Computed values

r2SCAN+rVV10+SOC run on CrFCl2 (Immm) finished: theoretical band gap = 1.71 eV
HSE06 run on Al2Y6O (Fm-3m) finished: theoretical band gap = 0.00 eV
HSE06 run on rutile WO2 (P42/mnm) finished: theoretical band gap = 0.00 eV
TASK run on Te (R-3), at 1 GPa finished: theoretical band gap = 1.09 eV [expt.: Te (P3221) at ambient pressure: band gap = 0.33 eV (single crystal, 10 K, absorption edge fitted with exciton theory)]